Computed values

Crystal; Space group; Method; Remark; Result; expt.
tetragonal ZnNa2Ge2Se6; I4/mcm, #140; r2SCAN; -; "lattice constant a 7.866 Å; lattice constant c 18.854 Å"; a = 7.757, c = 18.734 Å (293 K, diffraction)
jeppeite (potassium hexatitanate); -; SCAN; -; "lattice constant a 15.572 Å; lattice constant b 3.779 Å; lattice constant c 9.126 Å; cell angle β 99.84 degrees"; -
tetragonal zircon BiVO4; I41/amd; LAK; -; "lattice constant a 7.362 Å; lattice constant c 6.522 Å"; a = 7.303 Å (dreyerite, zircon type, single crystal, X-ray diffraction)
SiP2O7; Pa-3; PBE; -; lattice constant a 7.741 Å; a = 7.48 Å (K6_1 type)
chalcopyrite cadmium germanium diarsenide; -; r2SCAN+rVV10; -; "lattice constant a 5.956 Å; lattice constant c 11.243 Å"; a = 5.943 Å
double perovskite Cs2NaFeCl6; Fm-3m; PBE; -; lattice constant a 10.524 Å; a = 10.278 Å (30 K, neutron powder diffraction)
ε-tellurium(IV) iodide; -; optB86b-vdW; -; "lattice constant a 16.842 Å; lattice constant c 11.721 Å"; a = 16.12, c = 11.2 Å (tetragonal, X-ray diffraction)
zinc-blende gallium(III) antimonide; F-43m, #216; optB88-vdW; -; lattice constant a 6.203 Å; a = 6.095 Å (zincblende)
A15 GaCr3; Pm-3n, #223; r2SCANh; -; lattice constant a 4.938 Å; a = 4.652 Å (diffraction)
defect chalcopyrite zinc selenogallate; I-4, #82; rev-vdW-DF2; -; "lattice constant a 5.559 Å; lattice constant c 10.969 Å"; a = 5.496, c = 10.99 Å (thiogallate)
hexagonal GaTi2; P63/mmc, #194; LAK; -; "lattice constant a 4.574 Å; lattice constant c 5.575 Å"; a = 4.514 Å (B8_2 (Ni2In type))
monoclinic NaSb; P21/c, #14; LAK; -; "lattice constant a 6.898 Å; lattice constant b 6.353 Å; lattice constant c 12.704 Å; cell angle β 117.51 degrees"; a = 6.8, b = 6.34, c = 12.48 Å (experimental cell quoted from Crystal Structures 1, on the paper's own axes)
L21 AlHfPd2; -; LDA; -; lattice constant a 6.300 Å; a = 6.373 Å (polycrystal, powder X-ray diffraction)
alpha′-V2NaO5; -; PBE+U; -; "lattice constant a 3.610 Å; lattice constant b 11.400 Å; lattice constant c 5.099 Å"; a = 11.316, b = 3.611, c = 4.797 Å (alpha' high-temperature orthorhombic, 300 K, X-ray diffraction, on the paper's own axes)
rhombohedral trinickel tellurate; R3, #146; BEEF-vdW; -; "lattice constant a 5.181 Å; lattice constant c 14.020 Å"; a = 5.11, c = 13.74 Å (trigonal (rhombohedral lattice), corundum-related, 300 K, hexagonal setting, X-ray diffraction)
trigonal Te; P3121; optB86b-vdW; -; "lattice constant a 4.384 Å; lattice constant c 6.001 Å"; a = 4.45, c = 5.88 Å (A8)
tetragonal EuLi2GeS4; I-42m, #121; RPBE; -; "lattice constant a 6.616 Å; lattice constant c 7.990 Å"; a = 6.545, c = 7.696 Å (tetragonal, 173 K)
AsI3; R-3; r2SCAN; -; "lattice constant a 7.368 Å; lattice constant c 21.809 Å"; a = 7.193, c = 21.372 Å
tetragonal sodium tetrathiophosphate; -; PBE; -; "lattice constant a 7.017 Å; lattice constant c 7.163 Å"; a = 6.959, c = 7.083 Å (300 K, diffraction)
trigonal Zn2EuP2; P-3m1, #164; rVV10; -; "lattice constant a 4.113 Å; lattice constant c 6.870 Å"; a = 4.087, c = 7.008 Å (trigonal CaAl2Si2-type, 300 K, powder XRD Rietveld refinement)
orthorhombic SnMgSrSe4; Fdd2, #43; vdW-DF3-opt2; -; "lattice constant a 21.741 Å; lattice constant b 21.918 Å; lattice constant c 13.435 Å"; a = 21.76, b = 21.858, c = 13.406 Å (293 K, diffraction, on the paper's own axes)
cubic BiPdEr; F-43m, #216; vdW-DF2; -; lattice constant a 6.890 Å; a = 6.595 Å (300 K, powder X-ray diffraction)
niningerite (magnesium monosulfide); -; PBE0; -; lattice constant a 5.197 Å; a = 5.2 Å (cubic, 298 K)
C49 zirconium disilicide; -; PBE; -; "lattice constant a 3.702 Å; lattice constant b 14.828 Å; lattice constant c 3.676 Å"; a = 3.698, b = 14.761, c = 3.665 Å (X-ray powder diffraction, on the paper's own axes)
CdI2-type magnesium diiodide; -; revPBE; it relaxed far from the starting structure; "lattice constant a 4.267 Å; lattice constant c 9.494 Å"; a = 4.14 Å (CdI2 type)
monoclinic Cu3KS2; C2/m, #12; optB88-vdW; -; "lattice constant a 14.652 Å; lattice constant b 3.911 Å; lattice constant c 8.250 Å; cell angle β 113.58 degrees"; a = 14.773, b = 3.946, c = 8.182 Å (single crystal, X-ray diffraction, on the paper's own axes)
Magnéli phase V5O9; P-1; PBEsol; -; "lattice constant a 5.440 Å; lattice constant b 6.976 Å; lattice constant c 8.300 Å; cell angle α 69.15 degrees; cell angle β 75.27 degrees; cell angle γ 70.69 degrees"; a = 5.47 Å (four-circle X-ray diffraction, on the paper's own axes)
K2NiF4-type distrontium titanate; -; optB88-vdW; -; "lattice constant a 3.898 Å; lattice constant c 12.623 Å"; a = 3.884, c = 12.6 Å (K2MgF4 type)
cubic AlNbNi2; Fm-3m, #225; r2SCAN+D4; -; lattice constant a 5.934 Å; a = 5.97 Å
zircon-type thulium(III) phosphate; -; rev-vdW-DF2; -; "lattice constant a 6.824 Å; lattice constant c 5.982 Å"; a = 6.848, c = 5.994 Å (zircon)
rutile-type osmium(IV) oxide; -; PBE; -; "lattice constant a 4.508 Å; lattice constant c 3.207 Å"; a = 4.51, c = 3.19 Å (tetragonal)
hexagonal Sn3Lu5; P63/mcm, #193; rev-vdW-DF2; -; "lattice constant a 8.702 Å; lattice constant c 6.329 Å"; -